First-principles data

When L12 Al3Sc is calculated with RPBE, the a-axis lattice constant is 4.1379 Å. In the lab, Al3Sc (Pm-3m) shows a = 4.103 Å (L12 ordered cubic, 300 K).